First-principles data

When Sn3CuAu2 in R-3c is calculated with hybrid DFT (HSE06), the calculated E_gap is 0.0 eV.
We ran DFT (r2SCAN) on Na2MgI4 in Cmmm and found that its orientationally averaged effective hole mass (harmonic average) is 0.858 m0.
We ran hybrid DFT (HSE06) on AlB2-type NbB2 in P6/mmm (+4.5% shear strain between [11-20] and [0001]) and found that its calculated E_gap is 0.0 eV. Experiment gives unstrained NbB2 (P6/mmm) a band gap of 0 eV (a metal, no gap).
We ran MACE-MPA-0 (machine-learned potential) on Ba2ZrPbO6 in P4/mmm and found that its incompressibility is 119 GPa.
When BaPbPCl in Pmm2 is calculated with DFT (LDA) (remark: doubtful: it includes the strain energy of another functional's geometry), the E_f is -1.0 eV per atom.
When ScWN3 in R3c (constrained to the YWN3 lattice) is calculated with DFT-PBEsol, the C11 is 296.1 GPa, the C12 is 135.3 GPa, the C13 is 81.12 GPa, the C33 is 190.6 GPa and the C44 is -30.06 GPa.
We ran DFT-PBEsol on K2HfTaO6 in I4/mmm and found that its DOS within ~0.4 eV of EF is 0.478 states/eV per atom.
We ran DFT (r2SCAN) on Sc4RuFe in I422 (4 GPa) and found that its a is 6.203 Å, its lattice parameter c is 5.742 Å, its density is 5.062 g cm⁻³, its mean NN distance is 2.696 Å and its average Fe-site bond length (10 nearest neighbors) is 2.731 Å.
We ran DFT (r2SCAN) on CdNbF6 in Fm-3m (constrained to the PbNbF6 lattice) and found that its C11 is -17.18 GPa, its C12 is -50.49 GPa and its C44 is -1.35 GPa.
We ran DFT (r2SCAN) on Ge3Si4C3 in Cm ((100) biaxial strain, ε = +1.5%) and found that its DOS within ~0.2 eV of EF is 0.079 states/eV per atom, its strain energy Es is 4.371 meV atom⁻¹ and its mean biaxial stress (tension positive) is 3.169 GPa.
When cubic perovskite strontium ferrate(IV) in Pm-3m is calculated with WC, the magnetic moment per atom is 0.7 μB per atom. In the lab, it shows a saturation moment per atom of 0.7 μB (in a saturating field, 4 K, pulsed-field magnetization along [111]).
When WPd4 in R-3m is calculated with hybrid DFT (HSE06), the DOS within ~0.2 eV of EF is 0.759 states/eV per atom.
We ran DFT (LDA) on KFeO3 in Pm-3m (spins parallel) and found that its calculated E_gap is 0.0 eV.
We ran PET-OMat-S (machine-learned potential) on La2Ru2PbSi in P4mm and found that its E_f is -0.5 eV per atom.
When C4O2Se4 in P21/c is calculated with DD-RSH-CAM, the calculated lowest direct bandgap is 4.668 eV.
We ran DSH on C20H18 in C2 and found that its calculated E_gap is 5.4 eV.